Simulation summary

HfTaMoC3 [C2/c, no. 15] was studied in PET-MAD-S 1.6 (machine-learned potential), where its V/N equals 11 Å^3/atom.
HgMnS2 [P3m1, no. 156] (using the HgZnS2 cell parameters) was studied in r²SCAN, where its max. atomic spin moment ms equals 4.303 Bohr magnetons.
Within PET-OMat-S (machine-learned potential), NdGeSi [Imma] (-3% biaxial strain in the (001) plane) (remark: doubtful: it relaxed to a cell whose proportions differ from the given one's by over 8%) is found to have a V/N of 22 Å^3/atom.
Within HSE06@PBE, a two-dimensional (2D) nanosheet of BN (boron nitride) is found to have a calculated bandgap of 5.7 eV.
As measured, unstrained MgTe (F-43m) has a band gap of 3.5 eV (quoted in the Experimental column of Table 1). NaCl-type magnesium telluride (+2% [111] uniaxial strain) was studied in GW (G0W0@PBEsol), where its calculated Eg (direct) equals 3.054 eV.
In5Ga3N8 [P-4, no. 81] was studied in r²SCAN, where its calculated bandgap equals 0.4 eV.
Fe2CoNi [P4/mmm, no. 123] was studied in LDA, where its V/N equals 10 Å^3/atom.
Within PBEsol+D3(BJ), Ga5AlN5P [P3m1, no. 156] (remark: doubtful: it includes the strain energy of another functional's geometry) is found to have a formation energy from the elements of -0.6 eV/atom.